DFT results

Task: estimate the MACE-MPA-0 (machine-learned potential) result for a (10$\bar{1}$0)-oriented surface of sodium barium phosphide NaBaP [P$\bar{6}$2m] (t$_{film}$ = 20.4 Å).
Answer: surface formation energy 0.6 J m-2

Q: What does PBEsol give for the niobium tin sulfide Nb$_2$SnS [Imm2]?
A: The D(E) averaged from about 0.2 eV below to about 0.2 eV above E$_F$ is 0.420 states/eV per atom and the mean Fermi velocity ⟨v$_F$⟩ is 3.427 10⁵ m/s.

Task: estimate the PET-OMat-S (machine-learned potential) result for GeSb$_2$S$_2$Te$_2$ [R3m] (remark: doubtful: it includes the strain energy of another functional's geometry).
Answer: ΔE$_f$ -0.1 eV/atom

Task: estimate the PET-OMat-S (machine-learned potential) result for Ti$_5$CN$_4$ [Immm].
Answer: ΔE$_f$ -1.6 eV/atom

Q: What does PBE give for the (11$\bar{2}$0) SrAlGeH surface [P3m1] (t$_{film}$ = 6.4 Å)?
A: The calculated band gap E$_g$ is 0.0 eV.

In the lab, Ga0.6In0.4P (alloy, F-43m) shows an optical gap of 1.85 eV (continuous film 3-3.5 nm thick on GaP(111), made by In ion implantation and annealing, optical absorption edge extrapolation).
Q: What does LDA give for the indium gallium phosphide In$_2$Ga$_3$P$_5$ [R3m]?
A: The calculated direct gap E$_g$,dir is 0.758 eV.

Measurements on Cs2GeF6 (Fm-3m) find a volume of 20.18 Å³/atom (diffraction).
Q: What does PBE give for cesium hexafluorogermanate [Fm$\bar{3}$m]?
A: The V/N is 22 Å^3/atom.

Q: What does PBEsol give for a (100)-oriented surface of N-melilite (Y$_2$Si$_3$N$_4$O$_3$) (t$_{film}$ = 3.8 Å)?
A: The IP is 5.0 eV.

Task: estimate the PBE result for the barium platinum antimonide BaPtSb [P$\bar{6}$m2].
Answer: V/N 30 Å^3/atom

Task: estimate the LDA result for the (10$\bar{1}$0) 4H-silicon carbide surface (H-capped slab of thickness 8.0 Å).
Answer: CBM depth below vacuum 2.2 eV

Task: estimate the PBE result for the indium aluminum oxide InAlO$_3$ [Cc] (remark: doubtful).
Answer: directionally averaged hole effective mass (harmonic mean) 8.438 m₀

Task: estimate the RPBE result for the Zn$_\text{Al}$ defect in indium gallium aluminum arsenide InGaAlAs$_3$ [P3m1] (Zn doping level: 25%).
Answer: calculated HOMO-LUMO gap 0.000 eV

Task: estimate the r2SCAN+D3(BJ) result for the tungsten hafnium selenide WHfSe$_4$ [Cm].
Answer: D(E) averaged from about 0.2 eV below to about 0.2 eV above E$_F$ 0.452 states/eV per atom

Q: What does vdW-DF give for the (010) surface of Pd7Ga3 [C2/m] (8.2 Å film)?
A: The vacuum work function is 4.6 eV.

Q: What does HSE06@PBE give for the (001) γ-lithium aluminum oxide surface (t$_{film}$ = 7.8 Å)?
A: The calculated direct gap E$_g$,dir is 5.455 eV.

Q: What does revPBE give for the yttrium magnesium bismuth antimonide YMgBiSb [P4/nmm] (remark: doubtful)?
A: The D(E) averaged from about 0.4 eV below to about 0.4 eV above E$_F$ is 0.481 states/eV per atom.